First-principles data

formula	space group	case	measured	method	theoretical band gap [eV]
Ti2Rh	I4/mcm	-	Ti2Rh (phase not stated): band gap 0 eV (a metal, no gap)	PBEsol	0.00
zinc telluride	F-43m	-1% biaxial strain in the (111) plane	unstrained ZnTe (F-43m): band gap 2.26 eV	GW (G0W0@PBE)	2.00
W2Co2CS	Pmn21	-	-	PBEsol	0.00
NaLiMn2O4	Pmm2	-	-	PBE	0.39
Cd5Zn3Se8	Cm	-	-	PBEsol	0.48
In2AlAs2Sb	Imm2	+2.4% biaxial strain in the (010) plane, other dimensions held	-	HSE06	0.60
LaKO2	P63/mmc	-	-	HSE06@PBE	2.55
Ga4P3As	Amm2	at 1.5 GPa	GaP0.75As0.25 (alloy, F-43m): band gap 2.12 eV (300 K, indirect, single-crystal epitaxial film, optical measurement)	r2SCAN	1.64